Computed values

When IrGe (P2_13, #198) is calculated with optB88-vdW, the E_form is 0.0 eV atom⁻¹. In experiments on IrGe (Pnma), the formation enthalpy is -66.2 kJ/mol (by direct synthesis calorimetry).

When Cs3FBr2 (P-3m1, #164) is calculated with SevenNet-0 (machine-learned potential), the E_form is -2.1 eV atom⁻¹.

When BaSr5O2S4 (Cm, #8) is calculated with DFT (PBEsol), the E_form is -2.3 eV atom⁻¹.

We ran r2SCAN+rVV10 on Ge3In2S6 (R3m, #160) and found that its E_form is -0.5 eV atom⁻¹.

When Y2PdSn (Amm2, #38) is calculated with SCAN, the E_form is -0.9 eV atom⁻¹.

We ran r2SCAN meta-GGA on Cd4SnS5 (I4/mmm) and found that its E_form is -0.7 eV atom⁻¹.

We ran r2SCAN+rVV10 on CoNiW2P4 (P-3m1, #164) and found that its E_form is -0.5 eV atom⁻¹.

When CsCuC2 (P4/mmm, #123) is calculated with r2SCAN meta-GGA, the E_form is 0.2 eV atom⁻¹.

We ran SevenNet-0 (machine-learned potential) on Lu3CuAg2O6 (C2/m, #12) and found that its E_form is -2.4 eV atom⁻¹.

When Ti2N (P-3m1, #164) is calculated with DFT (PBEsol), the E_form is -1.4 eV atom⁻¹. Experiment gives Ti2N (P42/mnm) a formation enthalpy of -397.4 kJ/mol, or -1.373 eV/atom (handbook value quoted as experimental).

When Ca2N2Cl (C2/c, #15) is calculated with HSE06 hybrid DFT, the E_form is -1.2 eV atom⁻¹.

We ran PET-OMat-S+D3(BJ) (machine-learned potential) on NaK3ZrSe4 (P-43m) and found that its E_form is -1.0 eV atom⁻¹.

When Li3SO4F (P-43m, #215) is calculated with BLYP, the E_form is -2.0 eV atom⁻¹.

When ScB3As4 (P-4m2) is calculated with DFT (PBEsol), the E_form is -0.1 eV atom⁻¹.

We ran DFT (PBEsol) on CaWF6 (Fm-3m) and found that its E_form is -2.9 eV atom⁻¹.

When CsKLa2O4 (P-6m2) is calculated with DFT (PBEsol), the E_form is -2.7 eV atom⁻¹.